Computed values

Task: estimate the DFT-PBEsol result for WTiSi2 (R-3m).
Answer: mean atomic volume 16 Å3/atom

Q: What does DFT-PBEsol give for PbFI (P4/nmm)?
A: The mean atomic volume is 26 Å3/atom.
When PbFI (P4/nmm) is measured, the volume is 26.33 Å³/atom (293 K, diffraction).

Q: What does MACE-MPA-0 (machine-learned potential) give for Hf5SiN8 (R-3m) (at 15 GPa)?
A: The mean atomic volume is 12 Å3/atom.

Task: estimate the DFT (LDA) result for BaCaHf₂O₆ (Pmm2).
Answer: mean atomic volume 14 Å3/atom

Task: estimate the DFT-PBE result for Zr4Co2In5 (P2/m).
Answer: mean atomic volume 21 Å3/atom

Q: What does MACE-MPA-0 (machine-learned potential) give for GeSiO₄ (P4̄2₁m)?
A: The mean atomic volume is 9 Å3/atom.

Q: What does DFT-PBE give for HgZnSTe (R3m) (at 6 GPa)?
A: The mean atomic volume is 25 Å3/atom.

Task: estimate the DFT-PBEsol result for KScZr₂O₆ (P4/mmm).
Answer: mean atomic volume 13 Å3/atom

Task: estimate the DFT-PBEsol result for GaAl3N4 (P3m1).
Answer: mean atomic volume 11 Å3/atom

Q: What does MACE-MPA-0 (machine-learned potential) give for CaCd2P2 (P-3m1) (+1.6% uniaxial strain along [11-20])?
A: The mean atomic volume is 23 Å3/atom.
When unstrained CaCd2P2 (P-3m1) is measured, the volume is 22.28 Å³/atom (diffraction).

Task: estimate the PBE+D3(BJ) result for 1T-SnSe2 (P-3m1) (-1% uniaxial strain along [1-100]).
Answer: mean atomic volume 25 Å3/atom
In experiments on unstrained SnSe2 (P-3m1), the volume is 25.73 Å³/atom (diffraction).

Task: estimate the PBE+D3(BJ) result for 2H-tungsten diselenide (-1.5% uniaxial strain along [0001]).
Answer: mean atomic volume 20 Å3/atom
In the lab, unstrained WSe2 (P63/mmc) shows a volume of 20.15 Å³/atom (diffraction).

Task: estimate the DFT-PBEsol result for hexagonal close-packed ruthenium (+1.5% biaxial strain in the (10-10) plane).
Answer: mean atomic volume 14 Å3/atom
Experiment gives unstrained Ru (P63/mmc) a volume of 13.55 Å³/atom (diffraction).

Q: What does DFT-PBEsol give for Hf3Ru3As2P (P-6) (-3% biaxial strain in the (11-20) plane)?
A: The mean atomic volume is 15 Å3/atom.

Q: What does PET-OMat-S (machine-learned potential) give for B3 zinc oxide (-1% biaxial strain in the (111) plane)?
A: The mean atomic volume is 12 Å3/atom.
When unstrained ZnO (P63mc) is measured, the volume is 11.90 Å³/atom (298 K, diffraction).

Task: estimate the r2SCAN+D3(BJ) result for cubic ruthenium tetroxide (-2.4% biaxial strain in the (111) plane).
Answer: mean atomic volume 14 Å3/atom

Q: What does DFT-PBEsol give for TiMoIr₃Co₃ (P4̄m2) (+2% biaxial strain in the (001) plane)?
A: The mean atomic volume is 13 Å3/atom.

Q: What does DFT-PBEsol give for LiMg₁₄Ga (Amm2)?
A: The mean atomic volume is 22 Å3/atom.

Q: What does DFT-PBEsol give for Au₃PdCu₄Sn₄ (Amm2) (-2.25% uniaxial strain along [100])?
A: The mean atomic volume is 17 Å3/atom.

Task: estimate the MACE-MPA-0 (machine-learned potential) result for FePt₃Pd₂ (Pmmm).
Answer: mean atomic volume 15 Å3/atom

Task: estimate the DFT-PBE result for Ba3Ti2SnO9 (P4/mmm) (at 4 GPa).
Answer: mean atomic volume 13 Å3/atom

Task: estimate the EAM (force field) result for TiMoCoAl₅ (P4/mmm) (+1% uniaxial strain along [100]).
Answer: mean atomic volume 16 Å3/atom

Task: estimate the PET-OMat-S+D3(BJ) (machine-learned potential) result for CaH2 (Fm-3m) (at 4.5 GPa).
Answer: mean atomic volume 12 Å3/atom
Measurements on CaH2 (Pnma) at ambient pressure find a volume of 12.23 Å³/atom (293 K, diffraction).

Q: What does Stillinger-Weber (force field) give for HgCdSeTe (Pm)?
A: The mean atomic volume is 31 Å3/atom.

Q: What does DFT-PBE give for HfZrGe₂O₈ (C2/m)?
A: The mean atomic volume is 11 Å3/atom.

Task: estimate the MACE-MPA-0+D3(BJ) (machine-learned potential) result for YLuAl₂O₆ (P3̄m1) (-0.8% biaxial strain in the (0001) plane).
Answer: mean atomic volume 11 Å3/atom

Task: estimate the optB88-vdW result for L12 FeCu3 (Pm-3m) (remark: not the ground state).
Answer: mean atomic volume 12 Å3/atom

Q: What does PET-MAD-S 1.6 (machine-learned potential) give for Ta₂NbSi₆ (C222) (-1.2% uniaxial strain along [010])?
A: The mean atomic volume is 14 Å3/atom.

Q: What does DFT-PBE give for YScN₂ (P4/mmm)?
A: The mean atomic volume is 13 Å3/atom.

Task: estimate the DFT-PBEsol result for LiCd₇ (P6̄m2).
Answer: mean atomic volume 20 Å3/atom

Task: estimate the PET-OMat-S (machine-learned potential) result for InGaNSb (P3m1).
Answer: mean atomic volume 22 Å3/atom

Task: estimate the MACE-MPA-0 (machine-learned potential) result for Ir₂CoNi₅Si₈ (Pm) (-1% uniaxial strain along [010]).
Answer: mean atomic volume 13 Å3/atom